When Sn$_2$VSSe$_5$ [P3m1] is calculated with rev-vdW-DF2, the net spin moment is 0.13 μ_B/atom.
When Hf3TiC2S2 [P-6m2] is calculated with PBEsol+DMFT, the calculated E$_{gap}$ is 0.00 eV.
We ran SCAN+rVV10 on Fe7Ge [Fm-3m] and found that its net spin moment is 2.37 μ_B/atom.
When beta1-potassium hexafluorouranate(IV) is calculated with DFT-PBEsol, the G$_{Hill}$ is 21.04 GPa, the Hill Young's modulus E$_H$ is 55.19 GPa, the elastic stiffness constant C$_{11}$ is 73.97 GPa, the elastic stiffness constant C$_{12}$ is 37.34 GPa, the elastic stiffness constant C$_{13}$ is 23.82 GPa and the elastic stiffness constant C$_{33}$ is 126.5 GPa.
When HgMgS2 [R3m] is calculated with DFT-PBEsol, the E$_{form}$ is -0.79 eV atom⁻¹.
We ran DFT-PBEsol on Ca2N2Br [C2/c] and found that its N(E) within ~0.2 eV of E$_F$ is 0.395 states/eV per atom.
We ran DFT-HSE06 on Sc$_4$NiAu$_2$Ga [R$\bar{3}$m] and found that its lowest optical-branch frequency at the BZ center (negative for an imaginary mode) is -44.29 cm⁻¹.
We ran DFT-PBEsol on Pb$_5$STe$_4$ [R$\bar{3}$m] (+0.75% biaxial strain in the (11-20) plane) and found that its conduction-band effective mass is 0.13 m0.
We ran AM05 on K$_2$Ga$_2$As$_3$ [P2$_1$/c] (+2.25% uniaxial strain along [100]) and found that its harmonic mean of the directional hole effective masses is 0.360 m0.
When ZrPb [Cmcm] is calculated with DFT-r2SCAN, the E$_{form}$ is -0.22 eV atom⁻¹.
When Mg4S2SeTe [P3m1] is calculated with DFT-PBEsol, the bulk elastic modulus is 48 GPa.
We ran DFT-HSE06 on Co$_2$Pd$_2$SbAs [P4mm] and found that its average volume per atom is 14.6 A^3/atom.
When Ti$_3$Mo$_4$ [I4/mmm] (-1.6% biaxial strain in the (001) plane) is calculated with DFT-r2SCAN, the calculated E$_{gap}$ is 0.00 eV.
We ran B3LYP on CdHgSSe [Ima2] (+3% biaxial strain in the (001) plane, other dimensions held) and found that its calculated lowest direct band-gap energy E$_{dir}$ is 0.982 eV.
When HfPdCu [I4mm] (-1.5% biaxial strain in the (110) plane, other dimensions held) is calculated with DFT-r2SCAN, the N(E) within ~0.2 eV of E$_F$ is 0.354 states/eV per atom, the average Fermi velocity is 5.383 10⁵ m/s, the strain energy E$_s$ is 9.734 meV/atom and the average of the two in-plane principal stresses (tension taken as positive) is -6.817 GPa.
When ReFeRhGe [F$\bar{4}$3m] is calculated with HISS (remark: doubtful: the cell is unstable against strain in DFT), the G$_{Hill}$ is 40.61 GPa, the Hill Young's modulus E$_H$ is 114.7 GPa, the elastic stiffness constant C$_{11}$ is 236.7 GPa, the elastic stiffness constant C$_{12}$ is 208.8 GPa, the elastic stiffness constant C$_{44}$ is 80.05 GPa and the Poisson's ratio from the Hill-averaged bulk and shear moduli is 0.412.
When NOCl [Pnma] is calculated with HSE06+D3(BJ), the average volume per atom is 18.9 A^3/atom.
We ran optPBE-vdW on BaSrAg$_2$AsSb [Imm2] and found that its N(E) within ~0.4 eV of E$_F$ is 0.104 states/eV per atom.
We ran HSE06+D3(BJ) on HfZrSnS$_6$ [R$\bar{3}$] (on the lattice of HfZrSnSe6) and found that its calculated E$_{gap}$ is 1.32 eV.
When LiLa$_2$CuO$_2$S$_2$ [P$\bar{4}$m2] is calculated with SevenNet-l3i5 (machine-learned potential), the E$_{form}$ is -2.29 eV atom⁻¹.
We ran r²SCAN+rVV10 on Bi$_2$Sb$_2$Te$_3$S$_3$ [Pm] (remark: doubtful: the gap is so narrow that the bands may be inverted) and found that its harmonic mean of the directional hole effective masses is 0.161 m0.
We ran DFT-HSE06 on Sc$_5$PTe$_4$ [Immm] and found that its calculated E$_{gap}$ is 0.00 eV.
When FeV$_2$InN [P4/mmm] is calculated with PET-OMat-S (machine-learned potential), the bulk elastic modulus is 148 GPa.
We ran DFT-r2SCAN on Li$_2$Ti$_3$VO$_8$ [P4$_3$32] (remark: not the ground state) and found that its Poisson's ratio from the Hill-averaged bulk and shear moduli is 0.267, its longitudinal sound velocity v$_l$ (polycrystalline) is 7.743 km/s, its transverse elastic wave velocity in the polycrystal is 4.368 km/s and its Debye temperature from elastic wave velocities is 662.2 K.
We ran DFT (LDA) on CdO [Fm$\bar{3}$m] (+2.25% uniaxial strain along [001]) and found that its average volume per atom is 12.7 A^3/atom. Experimentally, unstrained CdO (Fm-3m) has a volume of 12.94 Å³/atom (diffraction).
When C$_{10}$H$_6$O$_6$ [C2/c] is calculated with BEEF-vdW, the average volume per atom is 11.0 A^3/atom. In experiments on it, the volume is 10.47 Å³/atom (296 K, diffraction).
When Ga$_4$C$_2$SSe [I$\bar{4}$] is calculated with DFT-PBEsol (remark: without LO-TO splitting), the highest Γ-point phonon frequency is 715 cm⁻¹.
When SrCoPdO$_6$ [P$\bar{3}$1m] (+2% uniaxial strain along [0001], other dimensions held) is calculated with DFT-r2SCAN, the mean nearest-neighbor separation is 1.967 Å, the smallest first-neighbour distance of cobalt is 1.848 Å and the distance from Co to its farthest first-shell neighbor is 1.848 Å.
We ran DFT-r2SCAN on Cd5OTe4 [I-4m2] (at 1.5 GPa) and found that its harmonic mean of the directional hole effective masses is 0.691 m0.
We ran sX-LDA on Fr2NaLiSe2 [P-4m2] (-1.5% uniaxial strain along [100]) and found that its strong-absorption onset (α = 10 μm⁻¹) is 3.414 eV, its reflectance at 589 nm is 15.54 %, its refractive index n (λ = 589 nm) is 2.302, its optical constant k at λ = 589 nm is 0.001, its refractive index n (λ = 193 nm) is 1.551 and its optical constant k at λ = 193 nm is 1.310.
When Co2Cu3Ni3 [Pm] is calculated with DFT-r2SCAN, the net spin moment is 0.69 μ_B/atom.
When C$_3$H$_5$AuClN [P2$_1$/m] is calculated with r²SCAN+D3(BJ), the harmonic mean of the directional hole effective masses is 3.358 m0.